Crystal  Space group  Case  Functional  Remark  Result  experiment
Ni3ZnY2  No. 166  -  HISS  -  average DOS within approximately ±0.2 eV of the Fermi level 0.425 states/eV per atom  -
Al7Ag  No. 2  -  HISS  -  average DOS within approximately ±0.2 eV of the Fermi level 0.323 states/eV per atom  -
BaSr2ZnSi2O8  P-3m1  -  DFT (PBEsol)  doubtful  orientationally averaged effective hole mass (harmonic average) 3.594 m_e  -
ZnPdTi2  No. 139  -  DFT (PBEsol)  -  formation energy from the elements -0.4 eV/atom  -
ScSb3SeTe5  No. 160  -  rVV10  doubtful: the gap is so narrow that the bands may be inverted  electron effective mass m* 0.38 m_e  -
ordered Mo0.5W1.5Ta  No. 123  -  AM05  doubtful: it includes the strain energy of another functional's geometry  formation energy from the elements -0.1 eV/atom  -
AlIn2Sc3  No. 123  -  r2SCAN+SOC  -  atomic volume 21 Å³ per atom  -
GaBiO3  No. 161  -  PET-OMAD-S (machine-learned potential)  without LO-TO splitting  highest Γ-point phonon frequency 657 1/cm  -
Ta2Nb3VC3  P3m1  -  DFT (PBEsol)  -  lowest zone-center optical phonon frequency (negative if imaginary) 54.40 1/cm; 300 K lattice-scattering resistivity in the basal plane 35.24 uOhm cm; e-ph resistivity at 300 K (I ∥ c) 39.83 uOhm cm; e-ph coupling constant 0.296; mean free path of electrons at 300 K 9.711 nm  -
Si-III  -  +2.4% strain along the [111] axis, no transverse cell relaxation  r2SCAN meta-GGA  -  theoretical Eg 0.0 eV  unstrained Si (Ia-3): band gap = 0.03 eV (far-infrared transmission)
PbHgCuAgTe4  No. 82  -  DFT (PBEsol)  -  average DOS within approximately ±0.2 eV of the Fermi level 0.289 states/eV per atom  -
MgInAlSe4  I-4  +1% biaxial strain in the (110) plane  DFT (PBEsol)  -  strain energy 0.985 meV atom⁻¹; average in-plane normal stress (+ tensile, − compressive) 0.589 GPa  -
BiRb2SbO4  No. 5  +3% uniaxial strain parallel to [100]  DFT (PBEsol)  -  lowest zone-center optical phonon frequency (negative if imaginary) 53.21 1/cm; ε∞ (isotropic average) 3.902; directionally averaged long-wavelength refractive index 1.975  -
NiPt3Ti4Ge4  No. 160  -  r2SCAN meta-GGA  -  orientationally averaged effective hole mass (harmonic average) 0.739 m_e  -
Zn3BeTe4  No. 121  under biaxial strain of -2% in the (001) plane  r2SCAN meta-GGA  -  strain energy 5.455 meV atom⁻¹; average in-plane normal stress (+ tensile, − compressive) -1.664 GPa  -
HgCd3S3Te  No. 156  -  DFT (PBEsol)  without LO-TO splitting  highest Γ-point phonon frequency 284 1/cm  -